1. Ta2AlC MAX phase (space group P63/mmc): r2SCAN, at 300 K with vibrations volume per atom 14.4 Å³/atom
2. skutterudite RhAs$_3$: rev-vdW-DF2 volume per atom 19.4 Å³/atom [expt.: volume = 18.86 Å³/atom (diffraction)]
3. La2O2(SO4) (space group C2/c): revTPSS volume per atom 13.8 Å³/atom
4. PbCu2O2 (space group C2/c): r2SCAN+D3 volume per atom 14.6 Å³/atom [expt.: volume = 15.08 Å³/atom (diffraction)]